First-principles data

Measurements on unstrained RbH (Fm-3m) find a band gap of 4.91 eV (powder, optical transmission).
Q: What does HSE give for RbH [Fm-3m] (on the lattice of CsH)?
A: The calculated smallest direct gap is 3.591 eV.

Q: What does PW91 give for HfTaSi [No. 62]?
A: The density of states within about 0.4 eV of the Fermi level is 0.505 states/eV per atom.

Task: estimate the GGA-PBE result for CoPt3Si4 [No. 6].
Answer: energy of formation -0.66 eV per atom

Experiment gives CsPbCl3 (Pm-3m) a volume of 35.22 Å³/atom (diffraction).
Task: estimate the PET-OMat-S (machine-learned potential) result for cubic CsPbCl3 [No. 221].
Answer: volume 37.7 Å³ per atom

Task: estimate the SevenNet-l3i5 (machine-learned potential) result for Au3NiCu4Sn4 [Amm2].
Answer: lowest optical phonon at the zone centre (negative if imaginary) 23.04 cm⁻¹

Q: What does r²SCAN give for ordered Hf0.8Zr0.2N [No. 139] (remark: doubtful: it includes the strain energy of another functional's geometry)?
A: The energy of formation is -1.98 eV per atom.

Task: estimate the MACE-MPA-0 (machine-learned potential) result for Ga3N2P [No. 186] (at 1.5 GPa).
Answer: volume 14.1 Å³ per atom

Measurements on NaTaO3 (orthorhombic perovskite, Pnma) find a formation enthalpy of -1378 kJ/mol (powder, 298 K, oxide melt solution calorimetry with thermochemical cycle).
Q: What does DFT-LDA give for NaTaO3 [No. 161] (remark: doubtful)?
A: The energy of formation is -3.09 eV per atom.

Q: What does GGA-PBE give for Sr2InMnGe2 [No. 62]?
A: The energy of formation is -0.34 eV per atom.

Measurements on unstrained Ge2Sb2Te5 (alloy, P-3m1) find an optical gap of 0.5 eV (optical absorption edge).
Q: What does LAK give for Ge2Sb2Te5 [No. 8] (+3% uniaxial strain along [001]) (remark: doubtful: the gap is so narrow that the bands may be crossed or inverted)?
A: The calculated band gap is 0.03 eV.

In experiments on SiC (3C, F-43m), the smallest direct gap is 6.0 eV (298 K).
Q: What does GGA-PBEsol give for SiC [No. 156]?
A: The calculated smallest direct gap is 2.752 eV.

Q: What does WC give for LiCo6B4 [No. 187]?
A: The net moment is 0.11 μB per atom.

Task: estimate the GGA-PBEsol result for ordered Sn0.25Si0.25Ge0.5 [No. 156].
Answer: energy of formation 0.08 eV per atom

In experiments on BaSnO3 (Pm-3m), the volume is 13.87 Å³/atom (diffraction).
Task: estimate the SCAN result for cubic BaSnO3 [Pm-3m].
Answer: volume 14.1 Å³ per atom

Q: What does GGA-PBEsol give for Sc3In2N5 [I4/mmm] (+1.5% biaxial strain in the (110) plane) (remark: doubtful: the gap is so narrow that the bands may be inverted)?
A: The hole mass (harmonic mean over directions) is 0.387 m_e.

Task: estimate the GGA-PBE result for Y4CrGa12 [No. 229].
Answer: energy of formation -0.50 eV per atom

Task: estimate the GGA-PBEsol result for Ni3Cu3InBi [No. 6] (-0.5% biaxial strain in the (001) plane).
Answer: lattice constant a 4.872 Å, lattice constant b 4.200 Å, lattice constant c 5.318 Å, density 10.54 g/cm³, mean distance to the nearest neighbour 2.554 Å and shortest distance from In to its first shell of neighbours 2.648 Å

Q: What does GGA-PBEsol give for BiSbSe3 [No. 160]?
A: The volume is 25.6 Å³ per atom.

Q: What does PBEsol+D3 give for RbZn2BO3F2 [R32] (remark: doubtful: it includes the strain energy of another functional's geometry)?
A: The energy of formation is -2.20 eV per atom.

Experiment gives unstrained GaP (zincblende, F-43m) a band gap of 2.27 eV (300 K, indirect).
Task: estimate the PBE0@PBE result for zinc-blende GaP [F-43m] (+1% uniaxial strain along [110]).
Answer: calculated band gap 2.81 eV

Measurements on CuGaSe2 (I-42d) find a band gap of 1.68 eV (chalcopyrite, 300 K).
Q: What does SCAN give for chalcopyrite CuGaSe2 [I-42d]?
A: The calculated smallest direct gap is 0.261 eV.

Q: What does GGA-PBE give for YAl2BN4 [No. 6]?
A: The volume is 11.2 Å³ per atom.

Q: What does GGA-PBEsol give for a 2D sheet of MnPO3 (remark: not the ground state)?
A: The electron affinity is 5.30 eV.

When unstrained Ta2O5 (Pmmm) is measured, the volume is 12.73 Å³/atom (diffraction).
Q: What does DFT-LDA give for Ta2O5 [Cmmm] (+1.5% uniaxial strain along [001])?
A: The volume is 13.6 Å³ per atom.

Task: estimate the DFT-LDA result for Nb2Co3Ag [No. 166].
Answer: net moment 0.59 μB per atom

Task: estimate the RPBE result for a 2D sheet of BiSbSeTe2 (remark: doubtful).
Answer: ionization potential 5.20 eV

Task: estimate the optB88-vdW result for ordered Ga0.5Al0.5N [No. 8].
Answer: calculated smallest direct gap 3.013 eV

Task: estimate the GGA-PBE result for Sr2FeOsO6 [No. 225].
Answer: calculated band gap 0.00 eV

Q: What does PBEsol+D3(BJ) give for ordered In0.5Ga0.5Sb [No. 156] (remark: without LO-TO splitting)?
A: The top optical phonon is 219 cm⁻¹.

Q: What does r²SCAN give for ordered Sn0.125Si0.375Ge0.5 [No. 9]?
A: The energy relative to the Cm order with 42% unlike pairs is -5.331 meV/atom.

Q: What does rigid-ion Morse (force field) give for cubic SrTiO3 (-1% biaxial strain in the (001) plane)?
A: The energy relative to the unstrained cell is 1.999 meV/atom and the mean in-plane stress, positive in tension is -2.696 GPa.

When ZnGeN2 (Pna21) is measured, the volume is 11.40 Å³/atom (diffraction).
Q: What does PET-OMAD-S (machine-learned potential) give for orthorhombic ZnGeN2 [No. 33]?
A: The volume is 11.3 Å³ per atom.